Within PET-OMAD-S (machine-learned potential), ScHfZr$_3$ (#8) is found to have a V/N of 22.1 A^3/atom.
HgSnAs$_2$ (#122) was studied in HSE06, where its V/N equals 28.4 A^3/atom.
Ti$_2$NiPd (#99) was studied in PET-OMat-S (machine-learned potential), where its V/N equals 14.8 A^3/atom.
In$_4$BP$_3$Sb$_2$ (#8) was studied in HSEsol, where its V/N equals 24.8 A^3/atom.
Cs$_2$NaInBr$_5$Cl (#107) was studied in PBEsol, where its V/N equals 33.1 A^3/atom.
GeSn$_4$C (#8) (at 1.5 GPa) was studied in PBEsol, where its V/N equals 24.8 A^3/atom.
SrAuIn2Ge (I4mm) (+1% uniaxial strain along [110]) was studied in HSE03, where its V/N equals 25.0 A^3/atom.
Experiment gives TiAg (P4/mmm) a volume of 17.17 Å³/atom (diffraction). Within SevenNet-l3i5 (machine-learned potential), TiAg (#51) is found to have a V/N of 17.1 A^3/atom.
Within PET-OMAD-S+D3(BJ) (machine-learned potential), MoWS$_4$ (#187) is found to have a V/N of 16.4 A^3/atom.
Hg$_5$SSe$_4$ (#160) was studied in PBEsol, where its V/N equals 28.1 A^3/atom.
As measured, VRh3 (Pm-3m) has a volume of 13.66 Å³/atom (diffraction). Within HSE06, L12 VRh$_3$ is found to have a V/N of 13.2 A^3/atom.
Within HSE06, PbZn$_2$Te$_3$ (#44) is found to have a V/N of 34.3 A^3/atom.
PtCoO$_2$ delafossite was studied in SevenNet-l3i5 (machine-learned potential), where its V/N equals 10.6 A^3/atom.
Hg₆SeSTe₄ (C2) was studied in PET-MAD-S 1.6 (machine-learned potential), where its V/N equals 31.4 A^3/atom.
Within HSE06, TaVSn$_2$ (#107) (at 2 GPa) is found to have a V/N of 20.3 A^3/atom.
Within rMS-RPBEl, Sc$_3$Ti$_3$Ru$_2$Al$_4$ (#139) is found to have a V/N of 17.0 A^3/atom.
MgScIrSi (#216) was studied in MS0, where its V/N equals 15.4 A^3/atom.
As measured, B6O (R-3m) has a volume of 7.37 Å³/atom (diffraction). Within PET-MAD-S 1.6 (machine-learned potential), α-B$_6$O is found to have a V/N of 7.3 A^3/atom.
Within PET-OMAD-S (machine-learned potential), TiVCSi (#164) is found to have a V/N of 11.8 A^3/atom.
Experimentally, unstrained RuAl (Pm-3m) has a volume of 13.39 Å³/atom (diffraction). Within r2SCAN, B2 RuAl (+1% biaxial strain in the (110) plane) is found to have a V/N of 13.4 A^3/atom.
Experiment gives unstrained Y2Si2O7 (C2/m) a volume of 12.91 Å³/atom (100 K, diffraction). beta-Y$_2$Si$_2$O$_7$ (#12) (+1.5% biaxial strain in the (100) plane) was studied in PET-OMAD-S (machine-learned potential), where its V/N equals 13.2 A^3/atom.
Within mBEEF, ScCuIn (#194) is found to have a V/N of 18.8 A^3/atom.
Li2InGaSe4 (I-4) (at 8 GPa) was studied in PET-MAD-S 1.6 (machine-learned potential), where its V/N equals 21.2 A^3/atom.
Within HSE06, Ca$_2$Ga$_2$In (#71) is found to have a V/N of 25.4 A^3/atom.
Within r2SCAN, Sc$_4$Au$_3$Tl (#166) (at 3 GPa) is found to have a V/N of 19.7 A^3/atom.
Ga$_6$PAs$_4$Sb (#156) was studied in PBEsol, where its V/N equals 23.2 A^3/atom.
Within PET-OMat-S (machine-learned potential), Sc$_2$AlN$_3$ (#71) (at 10 GPa) is found to have a V/N of 10.1 A^3/atom.
Within MACE-MPA-0 (machine-learned potential), LaTiBiO$_6$ (#149) is found to have a V/N of 14.6 A^3/atom.
Within rVV10, HfZr$_2$Se$_3$Te$_3$ (#156) is found to have a V/N of 28.5 A^3/atom.
Within EAM (force field), Pt$_2$PdAu$_3$ (#164) is found to have a V/N of 15.9 A^3/atom.
WTiSi$_3$C$_5$ (#156) was studied in optB88-vdW, where its V/N equals 11.6 A^3/atom.
Within EAM (force field), CoNi$_2$ (#139) (+1% biaxial strain in the (001) plane) is found to have a V/N of 11.9 A^3/atom.